First-principles data

ordered CdS0.5Se0.5 (#123), neutral vacant sulfur site (VS), relative to the pure elements, supercell of 32 atoms by GGA-PBE (remark: doubtful: it includes the strain energy of another functional's geometry) → formation energy E_f 1.90 eV
SnGeSSe3 (#6) by PET-MAD-S 1.6+D3(BJ) (machine-learned potential) → formation energy per atom -0.32 eV atom⁻¹
NiIrSi2 (010) surface (#26), slab thickness = 12.0 Å by GGA-PBE → work function 4.66 eV
Fe3Si (#225), arsenic incorporated on the silicon sublattice (AsSi), site fraction 1/8 by GGA-PBE (remark: doubtful: the average over energy may be far from the value at the Fermi level itself, and can even change the other way) → spin polarization near E_F 26.08 %
rhombohedral Bi (11-20) surface (#166), slab thickness = 9.2 Å by GGA-PBE → surface energy σ 0.32 J/m2; vs measured: Bi (phase not stated): mean surface energy = 0.501 J/m² (509 to 518 K)
ordered In0.75Ga0.25P (#215), neutral helium interstitial defect (He_i), 32-atom host supercell by r²SCAN → calculated maximum gap around the Fermi energy 1.271 eV, calculated gap between the highest occupied and lowest unoccupied levels 1.271 eV; vs measured: In0.75Ga0.25P (P63mc): band gap = 1.6 eV (nanostructure, 10 K, photoluminescence assigned to band-to-band emission)
ordered In0.4Ga0.6As (#5) by PET-OMat-S (machine-learned potential) → shear modulus (VRH average) 30.92 GPa, aggregate Young's modulus Y (VRH) 77.92 GPa, isotropic Poisson ratio (VRH) 0.260, Vickers hardness predicted by an empirical model 4.669 GPa, polycrystalline longitudinal sound velocity 4.285 km/s, aggregate shear-wave velocity V_S 2.440 km/s
YVO4 (I41/amd), (100) surface, 7.1 Å film by GGA-PBEsol → avg. NN distance r_NN 1.788 Å, slab thickness between the outermost nuclei 6.069 Å, shortest interatomic contact 1.656 Å